Calculations on LiSi (space group P3m1, no. 156) with PET-MAD-S 1.6 (machine-learned potential) (remark: doubtful: it includes the strain energy of another functional's geometry) yield a ΔH_f of -0.09 eV atom⁻¹. In experiments on LiSi (I41/a), the formation enthalpy is -37 kJ/mol (at 298 K, from hydrogen sorption equilibria).
With r2SCAN+SOC, we obtain for W2NbSi6 (space group Fmmm, no. 69) a ΔH_f of -0.34 eV atom⁻¹.